Calculated properties

PBEsol predicts that rhombohedral nickel oxide (NiO) (space group R-3m) has a calculated band gap of 0.70 eV. In experiments on it, the band gap is 3.5 eV (4 K, optical reflectivity).